First-principles data

K$_{2}$BaThSe$_{4}$ in P2/m, no. 10 by r2SCAN+rVV10 shifted to the HSE06 gap => calculated offset of the absorption onset above the band gap 0.68 eV, energy at which direct absorption first reaches 10 per micrometre 3.56 eV, direct absorption coefficient at 589 nm 0.00 per μm, ideal solar cell efficiency for a 0.5 μm thick absorber with direct absorption only 3.0 %
Ag5Co3F12 in P-62m by r2SCAN+U => average partial charge on silver by Bader partitioning 0.83 e, average partial charge on cobalt by Bader partitioning 1.65 e, average partial charge on fluorine by Bader partitioning -0.76 e
Sc5Ga2Bi in I4/mcm by DFT (r2SCAN) => V$_{zz}$ at the Ga nucleus 5.37 ×10²¹ V/m², Ga quadrupolar asymmetry parameter η$_{Q}$ 0.54, magnitude of the Ga quadrupole coupling constant 22.2 MHz, highest NQR transition frequency for Ga 11.6 MHz, V$_{zz}$ at the Bi nucleus 5.76 ×10²¹ V/m², Bi quadrupolar asymmetry parameter η$_{Q}$ 0.00
CeCBr in C2/m, no. 12 by r2SCAN+rVV10 => cerium 5d occupation number per atom 1.9, cerium 4f occupation number per atom 1.1, DOS-weighted average of E − E$_{VBM}$ over occupied Ce 4f states -0.55 eV, carbon 2p occupation number per atom 3.0, bromine 4p occupation number per atom 5.3, DOS-weighted average of E − E$_{VBM}$ over occupied Br 4p states -4.04 eV
Mn$_{3}$Pt in Pmmn, no. 59 by DFT (r2SCAN) => Drude plasma energy ħΩ_p 3.04 eV, √⟨v_F²⟩ 4.14 ×10⁵ m/s, resistivity–mean free path product (ρλ) 23.2 ×10⁻¹⁶ Ω m², lowest plasma frequency ω$_{p}$ 1.94 eV, largest principal plasma frequency 4.48 eV, ρλ product along the best axis 10.7 ×10⁻¹⁶ Ω m²
selenium in C2/c, no. 15 by hybrid DFT (HSE06) => calculated smallest direct band-gap energy E$_{g}$,dir 1.17 eV, calculated band gap in the presence of spin-orbit coupling 0.97 eV [expt.: Se (P3121): band gap = 1.79 eV; Se (P3221): smallest direct gap = 1.95 eV (at an unstated temperature)]
PbZrO4 in I41md by hybrid DFT (HSE06) => calculated energy gap 2.28 eV
SrLaPt$_{2}$Zn$_{2}$ in P$\bar{3}$m1, no. 164 by DFT (r2SCAN) => Drude plasma energy ħΩ_p 4.25 eV, √⟨v_F²⟩ 4.55 ×10⁵ m/s, resistivity–mean free path product (ρλ) 14.5 ×10⁻¹⁶ Ω m², lowest plasma frequency ω$_{p}$ 3.41 eV, largest principal plasma frequency 4.61 eV, ρλ product along the best axis 13.1 ×10⁻¹⁶ Ω m²
ScZrFe4 in F-43m by DFT (r2SCAN) => colour parameter L* 81, colour parameter a* 2, CIELAB b* 4, chroma in the CIE L*a*b* colour space 5
NASICON-type calcium titanium phosphate by hybrid DFT (HSE06) => calculated smallest direct band-gap energy E$_{g}$,dir 4.64 eV, calculated band gap in the presence of spin-orbit coupling 4.64 eV
FeSb2 in Pnnm by DFT (r2SCAN) => density 7.84 g/cm3 [expt.: density = 8.16 g/cm³ (loellingite, 298 K)]
iridarsenite (iridium diarsenide) by DFT (r2SCAN) => average Bader volume per Ir atom 18.2 Å³, average Bader volume per As atom 17.4 Å³
xanthiosite (Ni3(AsO4)2) in P21/c by r2SCAN+U => Pugh ratio (K/G) 1.94, longitudinal wave speed c$_{L}$ 6.52 km/s, transverse acoustic velocity 3.60 km/s, average sound speed v$_{avg}$ 4.01 km/s, Θ$_{D}$ 540 K, theoretical minimum κ$_{L}$ 1.6 W m⁻¹ K⁻¹
Ba$_{2}$InBi$_{4}$ in I4/mmm, no. 139 by r2SCAN+rVV10 => ρλ figure of merit along the worst transport axis 96.9 ×10⁻¹⁶ Ω m²
La$_{3}$PdAg$_{2}$ in Cmmm, no. 65 by DFT (r2SCAN) => imaginary dielectric function ε$_{2}$ (interband only) at 0.5 eV 64, imaginary dielectric function ε$_{2}$ (interband only) at 0.75 eV 35, imaginary dielectric function ε$_{2}$ (interband only) at 1 eV 22, imaginary dielectric function ε$_{2}$ (interband only) at 1.25 eV 17, imaginary dielectric function ε$_{2}$ (interband only) at 1.5 eV 13, imaginary dielectric function ε$_{2}$ (interband only) at 2 eV 12
Y2Mg3Fe2 in Cmmm by DFT (r2SCAN) => yttrium 4d occupation number per atom 2.5, centre of gravity of the occupied Y 4d states with respect to the Fermi energy -1.65 eV, iron 3d occupation number per atom 6.8, centre of gravity of the occupied Fe 3d states with respect to the Fermi energy -2.36 eV